Simulation summary

InGa₂As₃ (space group Cmc2₁), (0 1 0) slab, 10.6 Å film by DFT-r2SCAN -> E_surf 0.57 J/m2
Ga₃InP₃As (space group P1) by DFT-PBEsol -> V/N 22.0 Å³ per atom
TaNb3As6P2 (space group Cm) by DFT-PBE -> excess enthalpy over a mechanical mixture of C2/m Nb₂As₃P and C2/m Ta₂As₃P 2.986 meV per atom
Mn2NiAu (space group P4/mmm), (110) surface, 6.3 Å film by DFT-PBE -> E_surf 1.31 J/m2
Pt2GeSi (space group Pmc21), (010) surface, 18.0 Å film by DFT-PBEsol -> E_vac − EF 4.71 eV
Bi₂Sb₄Se₆Te₃ (space group C2/m), 2D form, 1 layer by PBEsol+D3(BJ) -> valence band maximum below the vacuum level 5.36 eV
galena (PbS) (space group Fm-3m) by DFT-r2SCAN (remark: doubtful: it includes the strain energy of another functional's geometry) -> ΔHf -0.69 eV atom⁻¹; vs experiment: formation enthalpy = -100.4 kJ/mol (298 K)
In₄ScAlAs₆ (space group P3m1) by DFT-r2SCAN -> direction-averaged hole mass mh (harmonic mean) 0.197 m₀
CdCl₂ (cadmium chloride) (space group R-3m), 2D form, 2 layers by PBE+D3(BJ) -> conduction band minimum below the vacuum level 4.26 eV
Zn₂Ni₂TiSiO₈ (space group Imm2) by rigid-ion Morse (force field) -> polycrystalline shear modulus in the Voigt-Reuss-Hill approximation 86.17 GPa, Young's modulus E in the Hill approximation 222.5 GPa, frequency of the highest optical mode at Γ in the computed cell 880.7 cm^-1, excess enthalpy over a mechanical mixture of F-43m Ni₄TiSiO₈ and F-43m Zn₄TiSiO₈ 0.036 meV per atom, Voigt-Reuss-Hill Poisson ratio ν_VRH 0.291, longitudinal sound speed in the polycrystalline material 7.388 km s⁻¹
HfPtS4 (space group P2/m) by DFT-PBEsol (remark: doubtful: the cell's symmetry or starting geometry may have kept it from a lower structure) -> CBM effective mass 0.42 m₀
CuAgBr₂ (space group R3m), (11-20) slab, 6.1 Å film by PET-OMat-S (machine-learned potential) -> E_surf 0.00 J/m2
B2 nickel monoaluminide (space group Pm-3m), neutral N at an interstitial site, 32-atom cell by DFT-PBEsol -> DOS within ~0.4 eV of EF 0.398 states/eV per atom
delafossite PdCoO₂ (space group R-3m) by PW91 -> DOS within ~0.4 eV of EF 0.289 states/eV per atom
zinc-blende magnesium telluride, (1 1 0) slab, 9.2 Å film by HSE06@PBE -> calculated lowest direct band-gap energy E_dir 3.302 eV; vs experiment: bulk MgTe (F-43m): band gap = 3.5 eV (quoted in the Experimental column of Table 1)
quartz (silica) (space group P3₂21), (0001) slab, 5.5 Å film by WC -> calculated lowest direct band-gap energy E_dir 3.650 eV; vs experiment: bulk SiO2 (P42/mnm): optical gap = 8.75 eV (single crystal, 290 K, optical absorption threshold)